First-principles data

compound	symmetry	case	theory	result	lab value
C12H16Cl4N2O6Pt	P-1	at 4 GPa	HISS	computed direct band gap 2.963 eV	-
YTaO4	P2/c	using the TiTaO4 cell parameters	HSE06	computed direct band gap 5.827 eV	unstrained YTaO4 (C2/c): band gap 5.0 eV (transmittance)
ordered Sr2Zn0.5Cd0.5Si2OS6	P-4	under uniaxial strain of +2% in the [100] direction	HSE06	computed direct band gap 4.439 eV; direction-averaged hole mass mh (harmonic mean) 1.412 mₑ; total energy per atom referenced to zero strain 1.836 meV/atom; σ_uniaxial (tensile > 0) 1.277 GPa	-
Sr5N2SeS	Cm	-	HSE06	computed direct band gap 1.715 eV; direction-averaged hole mass mh (harmonic mean) 2.019 mₑ	-
C3H6N8	P-1	+2% biaxial (001) strain at constant perpendicular cell length	HSE06+D3(BJ)	computed direct band gap 5.382 eV	-
HfSe2	R-3m	-	sX-LDA	computed direct band gap 1.762 eV	HfSe2 (1T, P-3m1): smallest direct gap 2.02 eV (reflectivity)
LaCuTiO4	P4/nmm	pressurized to 9 GPa	HSE06	computed direct band gap 3.441 eV	-
Cd2Zn4S5Te	P3	-1.5% biaxial strain parallel to (0001)	evGW0@r2SCAN	computed direct band gap 2.969 eV	-